Computed values

Crystal, Symmetry, System, Method, Result, lab value
LiZrPtGa, F-43m, -, DD-PBE0, theoretical band gap 1.6 eV, -
Ta4SbC2As, P-6m2, -, MACE-MPA-0 (machine-learned potential), formation energy from the elements -0.5 eV atom⁻¹, -
NbTiZnIn, P4mm, -, HISS, theoretical band gap 0.0 eV, -
CuYTe2, R3m, on the lattice of CuInTe2, r²SCAN, theoretical E_g^dir 0.814 eV, -
HfW4S10, C2/m, -, rVV10, theoretical band gap 0.0 eV, -
Ga4AlAsBi4, R3m, -, HSEsol, theoretical band gap 0.0 eV, -
monoclinic ZrO2, -, -, HSE, theoretical E_g^dir 5.269 eV, "smallest direct gap 5.3 eV (monoclinic, electron energy loss spectroscopy)"
VRu3O8, Immm, -, GGA-PBEsol, compression modulus 268 GPa, -